First-principles data

Compound, Symmetry, System, experimental value, Method, Result
Sr2TlIO6, R3, -, -, r2SCAN, lattice constant a 6.051 Å; lattice constant c 16.19 Å; density 5.846 g/cm³; mean distance to the nearest neighbour 2.076 Å
WTe3Se8, R-3m, -, -, rVV10, density of states within about 0.4 eV of the Fermi level 0.402 states/eV per atom
CaSn2Te3, "P-3m1, #164", -, -, r2SCAN, mean electron mass 0.19 m_e
WVTiC3, "P-6, #174", -, -, PBEsol, transverse speed of sound in a polycrystal 3.864 km/s; elastic Debye temperature 597.8 K
ordered Sc0.8Ga0.2N, "Immm, #71", -, -, SevenNet-0 (machine-learned potential), volume 11.1 Å³/atom
ordered AlAs0.5Sb0.5, "Pmn2_1, #31", at 6 GPa, -, r2SCAN, lowest optical phonon at the zone centre (negative if imaginary) 38.33 cm⁻¹; mean lattice thermal conductivity at 300 K 28.74 W/(m K); mean lattice thermal conductivity at 300 K with a single isotope of each element 29.15 W/(m K)
Al2Si2S5O, Cm, -, -, r2SCAN, hole mass (harmonic mean over directions) 0.618 m_e; highest zone-centre vibration of the computed cell 744.9 cm⁻¹; energy of mixing from AlSiO3 and AlSiS3 in the P-31m structure 75.40 meV/atom
MnCo2AgN, P4/mmm, -, -, HSE06, energy of formation -0.14 eV/atom
Ti3Ru3GeSi2, P-62m, -, -, PET-OMat-S (machine-learned potential), elastic constant C44 92.77 GPa; Poisson's ratio (Hill average) 0.329; longitudinal speed of sound in a polycrystal 6.293 km/s; transverse speed of sound in a polycrystal 3.176 km/s; elastic Debye temperature 432.2 K
Ga3Al4P3As4, "R3m, #160", -, -, PBEsol, lowest optical phonon at the zone centre (negative if imaginary) 39.92 cm⁻¹
orthorhombic dibarium silicate, "Pnma, #62", -, -, HSE06, calculated band gap 6.42 eV
ordered Mg0.2Zn0.8S0.6Se0.4, "R3m, #160", "+3.6% uniaxial deformation along [1-100], cell otherwise fixed", -, PBEsol, lowest optical phonon at the zone centre (negative if imaginary) 38.85 cm⁻¹; mean electronic relative permittivity 6.155; long-wavelength refractive index (mean over directions) 2.481
CdSiO3 (cadmium metasilicate), "R-3, #148", -, "CdSiO3 (P21/c): band gap 5.1 eV (powder, 10 K, synchrotron UV-VUV luminescence excitation edge)", HSE06, calculated smallest direct gap 4.334 eV
ordered ScTe0.5Se1.5, "P1, #1", ε_biax = -1.5% in the (010) plane, -, r²SCANh, calculated band gap 0.83 eV
RhCu3, Cmmm, -, -, PET-OMat-S (machine-learned potential), energy of formation 0.03 eV/atom
V5Co, P2/m, -, -, r2SCAN, calculated band gap 0.00 eV